First-principles data

crystal & symmetry & case & theory & remark & result & experiment \\
\hline
monoclinic Mo3 S6 Se2 Ta1 & Pm & +2% biaxial strain in the (001) plane, other dimensions held & PBE+D3(BJ) & doubtful & density of states within about 0.4 eV of the Fermi level 0.244 states/eV per atom & - \\
tetragonal Ag1 Cr1 F3 & I4/mcm & spins ferromagnetic & PBE+U & - & net moment 0.8 μB per atom & - \\
monoclinic C4 Ge1 Si9 & Cm & - & PBEsol & - & density of states within about 0.4 eV of the Fermi level 0.149 states/eV per atom & - \\
Ti2Ni2InP & R3m & on the lattice of Ti2Ni2AlP & PET-OMat-S+D3(BJ) (machine-learned potential) & - & elastic constant C44 86.19 GPa & - \\
orthorhombic La1 Pd1 & Cmcm & - & PET-OMat-S (machine-learned potential) & - & energy of formation -0.8 eV per atom & formation enthalpy = -150 kJ/mol (298 K, high temperature calorimetry) \\
tetragonal Pb3 Sn1 & P$\bar{4}$m2 & - & LDA & doubtful & mean Fermi velocity 5.999 10⁵ m/s & - \\
tetragonal Bi1 Nb1 O6 Pb2 & P4/mmm & at 4 GPa & r2SCAN & - & lattice constant a 4.197 Å; lattice constant c 8.373 Å; density 9.147 g/cm³; mean distance to the nearest neighbour 2.215 Å; shortest distance from Pb to its first shell of neighbours 2.955 Å; longest distance from Pb to its first shell of neighbours 2.973 Å & - \\
TaB2 & P63/mmc & - & SevenNet-0 (machine-learned potential) & - & bulk modulus 295 GPa & TaB2 (AlB2-type hexagonal, P6/mmm): bulk modulus = 336.3 GPa (powder, equation of state from high-pressure X-ray diffraction) \\
CSi3 & Pmn21 & - & PBE & - & density 2.678 g/cm³; mean distance to the nearest neighbour 1.935 Å; lattice constant a 3.396 Å; lattice constant b 5.793 Å; lattice constant c 6.067 Å; mean distance from the C site to its 4 nearest neighbours 1.952 Å & - \\
NiAs-type MgTe & - & - & PBEsol & without LO-TO splitting & top optical phonon 306 cm⁻¹ & - \\
monoclinic Mo1 Si8 W3 & P2/m & - & PBE & - & density of states within about 0.4 eV of the Fermi level 0.125 states/eV per atom & - \\
orthorhombic Cu1 Nb1 O7 Se2 & Cmcm & - & MACE-MPA-0+D3(BJ) (machine-learned potential) & - & volume 14 Å³ per atom & - \\
trigonal Ag3 Bi2 Sb1 Se6 & P$\bar{3}$m1 & +3.6% shear strain between [1-100] and [0001] & r2SCAN & - & mean distance to the nearest neighbour 2.818 Å; shortest distance from Sb to its first shell of neighbours 2.892 Å; longest distance from Sb to its first shell of neighbours 2.912 Å & - \\
tetragonal In2 Ni2 Sb1 Sn1 & P$\bar{4}$m2 & - & PBE & doubtful: it includes the strain energy of another functional's geometry & energy of formation -0.1 eV per atom & - \\
orthorhombic Nb1 O6 Sr2 Zr1 & Pmm2 & - & vdW-DF-C09 & - & density of states within about 0.2 eV of the Fermi level 0.209 states/eV per atom & - \\
rhombohedral Mg2 S1 Se1 & R$\bar{3}$m & +2.4% biaxial strain in the (11-20) plane & PBEsol & - & volume 19 Å³ per atom & - \\
NaCl-type MnTe & - & - & PBEsol & not the ground state & net moment 2.1 μB per atom & - \\
orthorhombic Ga2 In1 P3 & Imm2 & - & PBEsol+D3(BJ) & - & volume 22 Å³ per atom & - \\
tetragonal Ba1 O6 Sn1 Zr2 & P4/mmm & at 4 GPa & HSE06@PBE & - & calculated smallest direct gap 4.302 eV & - \\
trigonal Si3 Sn1 & P3m1 & on the lattice of GeSi3 & PBE & - & elastic constant C33 223.3 GPa; elastic constant C44 32.98 GPa & - \\
cubic Ba1 O6 Sr1 Zr2 & Fm$\bar{3}$m & - & rSCAN & doubtful: it includes the strain energy of another functional's geometry & energy of formation -3.6 eV per atom & - \\
trigonal Cd1 Cu2 O4 Sn1 & P$\bar{3}$m1 & -3% uniaxial strain along [1-100] & PBE & - & net moment 0.0 μB per atom & - \\
rock-salt AgBr & - & -1% biaxial strain in the (111) plane & PET-MAD-S 1.6+D3(BJ) (machine-learned potential) & - & lowest optical phonon at the zone centre (negative if imaginary) 83.79 cm⁻¹ & - \\
trigonal C1 Si1 & P3m1 & - & PBE & - & energy of formation -0.3 eV per atom & C1 Si1 (phase not stated): formation enthalpy = -15 kcal/mol (298 K) \\
I2 Sn1 & - & two-dimensional (2D) nanosheet & PBE & - & ionization potential 6.0 eV & - \\
BaCoSO & Cmcm & +0.75% uniaxial strain along [010] & PBEsol & - & volume 18 Å³ per atom & - \\
trigonal Al1 N2 Y1 & P3m1 & - & SevenNet-l3i5+D3(BJ) (machine-learned potential) & - & volume 14 Å³ per atom & - \\
HfSSe & - & sheet, +2.4% biaxial strain in its plane & PBE & doubtful & ionization potential 6.1 eV & - \\
monoclinic Br4 Ge1 & P2$_{1}$/c & at 3 GPa & rev-vdW-DF2 & doubtful & mean electron mass 2.15 electron masses & - \\
trigonal Hf1 S2 Se2 Sn1 & P3m1 & +2% biaxial strain in the (0001) plane, other dimensions held & HSE06@PBE & - & calculated smallest direct gap 1.537 eV & - \\
L12 Ni3Fe & Pm-3m & - & SCAN & - & density of states within about 0.2 eV of the Fermi level 0.575 states/eV per atom; mean Fermi velocity 3.982 10⁵ m/s; spin polarisation near the Fermi level -54.91 %; largest spin moment on one atom 3.163 μB & ordered moment = 2.97 μB (Cu3Au type, for Fe, ordered, neutron diffraction) \\
orthorhombic C1 Ge1 Sn1 Ti1 & Pmm2 & -0.5% biaxial strain in the (001) plane & PET-OMAD-S (machine-learned potential) & - & energy relative to the unstrained cell 0.161 meV/atom; mean in-plane stress, positive in tension -0.257 GPa & - \\